LiPt₃ in #221 was studied in LDA, where its volume equals 14 Å³/atom. Within r²SCAN, TiW₃Al₂C₂ in #156 is found to have a volume of 13 Å³/atom. Sc₂InN₃ in #139 was studied in GGA-PBEsol, where its volume equals 12 Å³/atom. ceria (CeO2) in Fm-3m (at 5 GPa) was studied in LDA, where its volume equals 13 Å³/atom. In the lab, CeO2 (Fm-3m) at ambient pressure shows a volume of 13.18 Å³/atom (298 K, diffraction). Within GGA-PBEsol, ScAlN2 in P4/mmm (+2.4% uniaxial strain along [110]) is found to have a volume of 10 Å³/atom. Within GGA-PBE, B1 titanium(IV) carbide is found to have a volume of 10 Å³/atom. When it is measured, the volume is 10.13 Å³/atom (diffraction). Within PBE+D3, BaMg2Sb2 in P-3m1 (+1.6% biaxial strain in the (0001) plane) is found to have a volume of 33 Å³/atom. Measurements on unstrained BaMg2Sb2 (P-3m1) find a volume of 31.92 Å³/atom (diffraction). osmium in #194 (+1.6% biaxial strain in the (0001) plane) was studied in SevenNet-0 (machine-learned potential), where its volume equals 15 Å³/atom. When unstrained Os (P63/mmc) is measured, the volume is 13.99 Å³/atom (diffraction).